Crystal; Space group; Case; Theory; Remark; Result; experiment
MnZnTe2; Cm; +1.5% biaxial strain in the (010) plane; HSE06 hybrid DFT; -; theoretical energy gap 2.05 eV; unstrained MnZnTe2 (alloy, F-43m): optical gap = 2.0 eV (UV-vis-NIR absorption edge)
MoSe4W; -; free-standing 2D crystal, ΔL/L_0 = +2.25% along the in-plane direction orthogonal to a shortest lattice vector, other dimensions clamped; Stillinger-Weber (force field); without LO-TO splitting; highest optical phonon frequency at Γ 392 1/cm; -
Bi2FeO6Sc; R3, rhombohedral; -1% isotropic strain within the (0001) plane; PBE+U; -; maximum spin magnetic moment on a single atom 4.243 μB; -
monoclinic O2Zr; P21/c, monoclinic; +3% biaxial strain in (001), no Poisson relaxation; DFT (PBE); -; conduction-band effective mass 1.82 m_e; -
TiMo; Pm-3m; -; LAK; doubtful: it includes the strain energy of another functional's geometry; ΔH_f 0.06 eV per atom; -
Al2BP3; P3m1; -; MACE-MPA-0 (machine-learned potential); -; atomic volume 17.9 A^3/atom; -
MgGeO2; Cmc21; -0.75% uniaxial strain along [010]; rev-vdW-DF2; -; atomic volume 12.0 A^3/atom; -
CTaW; P3m1, trigonal; -; r2SCAN meta-GGA; -; lowest zone-center optical phonon frequency (negative if imaginary) 137.8 1/cm; -
CaHfIrO6Sr; I-4, tetragonal; -; MACE-MPA-0 (machine-learned potential); -; lowest zone-center optical phonon frequency (negative if imaginary) -93.62 1/cm; -
Mn3ZnFe8O16; R3m; -; PBE+U; -; ΔH_f -1.82 eV per atom; -
FeInO3; R32, rhombohedral; -; DFT (PBE); "not the ground state; doubtful: the gap is so narrow that the bands may be inverted"; directionally averaged hole effective mass (harmonic mean) 1.701 m_e; -
F8MnNa2Ti; I-4, tetragonal; -; PBE+U; -; net magnetic moment μ 0.42 Bohr magnetons per atom; -
N3Ta2; P-3m1, trigonal; -; r2SCAN meta-GGA; doubtful: it includes the strain energy of another functional's geometry; ΔH_f -0.89 eV per atom; -
Co2NiPt; Pmmm, orthorhombic; in the Co2PtPd lattice; DFT (PBEsol); -; "electronic density of states near the Fermi level (within about 0.2 eV) 1.249 states/eV per atom; average electron speed at the Fermi level 2.592 10⁵ m/s; spin polarisation of the electronic states near the Fermi level -73.88 %; maximum spin magnetic moment on a single atom 1.863 μB; direction-averaged ω_p 5.793 eV; product of resistivity and electron mean free path, averaged over directions 7.169 10⁻¹⁶ Ω m²"; -
GaSb; I-4m2; -; PW91; -; "electronic density of states near the Fermi level (within about 0.2 eV) 0.389 states/eV per atom; average electron speed at the Fermi level 12.06 10⁵ m/s"; -
AgTi; Pm-3m, cubic; in the LuAg lattice; DFT (PBE); -; "stiffness matrix element C12 20.12 GPa; stiffness matrix element C44 26.03 GPa; maximum spin magnetic moment on a single atom 0.936 μB; ν_VRH 0.299"; -